DFT (r2SCAN) predicts that Na2LaBiTeS3 (Pm) (+1% uniaxial strain along [001], other dimensions held) (remark: without LO-TO splitting) has a highest-frequency Γ mode without LO–TO splitting of 245 cm^-1.
Experiment gives unstrained ZrGeO4 (I41/a) a highest zone-centre phonon of 802 cm⁻¹ (powder, Raman spectroscopy). DFT (r2SCAN) gives zirconium germanate (I41/a) (+0.8% biaxial strain in the (100) plane) (remark: without LO-TO splitting) a highest-frequency Γ mode without LO–TO splitting of 787 cm^-1.
DFT (r2SCAN) gives Ta2O5 (Cmmm) (+3% shear strain between [001] and [100]) (remark: without LO-TO splitting) a highest-frequency Γ mode without LO–TO splitting of 859 cm^-1.
PET-MAD-S 1.6 (machine-learned potential) predicts that Pb3SnS2Se2 (Cmmm) (at 6 GPa) (remark: without LO-TO splitting) has a highest-frequency Γ mode without LO–TO splitting of 242 cm^-1.
When unstrained TaNO (P21/c) is measured, the highest zone-centre phonon is 835 cm⁻¹ (powder, Raman at ambient conditions). DFT-PBEsol gives beta-TaNO (+0.8% biaxial strain in the (010) plane) (remark: without LO-TO splitting) a highest-frequency Γ mode without LO–TO splitting of 823 cm^-1.
hybrid DFT (HSE06) gives Lu2Al2GaN5 (R-3m) (remark: without LO-TO splitting) a highest-frequency Γ mode without LO–TO splitting of 739 cm^-1.
optB88-vdW predicts that Cd2AsI (I-42d) (at 1 GPa) (remark: without LO-TO splitting) has a highest-frequency Γ mode without LO–TO splitting of 256 cm^-1.
PET-OMAD-S+D3(BJ) (machine-learned potential) predicts that Li2SnI6 (R-3) (remark: without LO-TO splitting) has a highest-frequency Γ mode without LO–TO splitting of 258 cm^-1.
PET-OMat-S (machine-learned potential) gives α-titanium (P63/mmc) (+4.5% shear strain between [11-20] and [1-100]) (remark: without LO-TO splitting) a highest-frequency Γ mode without LO–TO splitting of 219 cm^-1.
PET-OMAD-S+D3(BJ) (machine-learned potential) predicts that K2CaTe2 (Ibam) (remark: without LO-TO splitting) has a highest-frequency Γ mode without LO–TO splitting of 261 cm^-1.
DFT (r2SCAN) gives Ga3AlP2Sb2 (R3m) (+2.4% uniaxial strain along [11-20], other dimensions held) (remark: without LO-TO splitting) a highest-frequency Γ mode without LO–TO splitting of 424 cm^-1.
rev-vdW-DF2 predicts that lutetium oxyiodide (P4/nmm) (remark: without LO-TO splitting) has a highest-frequency Γ mode without LO–TO splitting of 535 cm^-1.